Calculated properties

DFT-LDA predicts that Ac4N2O2BrCl [C222] (remark: doubtful: the cell and its end members may not have kept one structure) has a mixing energy relative to Ac2NOBr and Ac2NOCl in the I-4m2 structure of 1.561 meV per atom.
r²SCAN gives Cs3Au2I [P4/mmm] an a-axis length of 4.408 Å, a lattice constant c of 13.12 Å, a mass per unit volume of 5.989 g/cm³, an avg. NN distance rNN of 3.780 Å and an average distance between Au and its 14 nearest neighbours of 4.023 Å.
As measured, Ga2S3 (β, monoclinic, Cc) has a size of the birefringence of 0.0239 (single crystal). As measured, Ga2S3 (γ, F-43m) has an electronic permittivity of 5.8 (298 K, infrared reflectivity). GGA-PBEsol predicts that hexagonal Ga2S3 has a lowest q = 0 optical phonon frequency ν_opt (minus sign if imaginary) of 42.55 cm-1, a mean high-frequency relative permittivity of 6.287, a n_avg (long-wavelength limit, mean over directions) of 2.507 and a double refraction (ne − no) of 0.042.
GGA-PBEsol predicts that Ga2Sb2TeS3Se2 [P1, triclinic] has a low-frequency dielectric constant of 18.
optB88-vdW predicts that TiSe2 [P6_3mc, hexagonal] has a N(E) within ~0.2 eV of EF of 0.348 states/eV per atom.
Experiment gives CdO (rocksalt, Fm-3m) a highest zone-centre phonon of 262 cm⁻¹ (infrared measurements). GGA-PBEsol gives CdO [P6_3/m, hexagonal] (remark: without LO-TO splitting) a highest phonon wavenumber at q = 0 (without LO–TO splitting) of 536 cm-1.
SevenNet-0 (machine-learned potential) gives YSc3C2S2 [P3m1, trigonal] a volume of 16 Å³ per atom.
DFT-LDA predicts that HgP2 [Pna21] has a calculated lowest direct bandgap of 1.331 eV.
DD-RSH-CAM predicts that MgCdO2 [R-3m] has a calculated lowest direct bandgap of 4.663 eV.
r²SCAN gives Zr2PtNiGe2 [R3m, rhombohedral] (remark: without LO-TO splitting) a highest phonon wavenumber at q = 0 (without LO–TO splitting) of 241 cm-1.
GGA-PBEsol gives Cu7Te [Fm-3m, cubic] a resistivity ρ at 300 K of 15 micro-ohm cm.
BLYP gives Ba2SSe [R3m, rhombohedral] a volume of 37 Å³ per atom.